When Na2B8O13 (P21/c) is measured, the volume is 10.60 Å³/atom (diffraction).
Q: What does r2SCAN+D4 give for monoclinic Na2B8O13 [P21/c]?
A: The volume per atom is 10.2 Å³ per atom.